BNNiP (No. 187), at the lattice parameters of FeBNP by DFT-LDA → computed band gap 0.00 eV
Co2Nb3NiSi3 (No. 156) by r²SCAN → computed band gap 0.00 eV
PdS2 (No. 164) by LDA (VWN) → computed band gap 0.00 eV; vs experiment: PdS2 (Pbca): band gap 0.7 eV
Al3Ni (No. 166), (0001) biaxial strain, ε = +1.5% by rev-vdW-DF2 → computed band gap 0.00 eV; vs experiment: unstrained Al3Ni (Pnma): band gap 0 eV (metallic, no gap)
MnO4Sn2 (No. 69) by GGA-PBEsol → computed band gap 0.00 eV
GeO8Ti3 (No. 123), at the lattice parameters of Hf3GeO8 by GGA-PBE → computed band gap 0.00 eV
Hf3N6Nb2Si (No. 164), under uniaxial strain of +1.5% in the [11-20] direction by revPBE → computed band gap 0.00 eV
BiFO (No. 166), (0001) biaxial strain, ε = -1.2% by GW (G0W0@PBE) → computed band gap 4.01 eV; vs experiment: unstrained BiFO (P4/nmm): band gap 3.64 eV
MoSi7C8 (R3m) by r2SCAN+rVV10 → computed band gap 0.00 eV
PbCdSe2 (Cm) by GGA-PBE → computed band gap 1.05 eV
ordered Ca0.5Sr0.5O (No. 123) by GGA-PBEsol → computed band gap 0.76 eV
ordered WS1.5Te0.5 (No. 156) by HSE06@PBE → computed band gap 1.02 eV
InGaO3 (R-3), +1% uniaxial strain along [1-100] by HSE06@PBE → computed band gap 3.25 eV; vs experiment: unstrained InGaO3 (β-Ga2O3 type, C2/m): band gap 3.3 eV (approximate)
CCsNS (No. 62), sheared by +3.6% between the [010] and [001] axes by HSE06@PBE → computed band gap 5.35 eV
O6Sn2TaTi (No. 25), (001) biaxial strain, ε = +2% by r²SCAN → computed band gap 0.00 eV
N2NbZr (No. 123), (001) biaxial strain, ε = +2.4% by AM05 → computed band gap 0.00 eV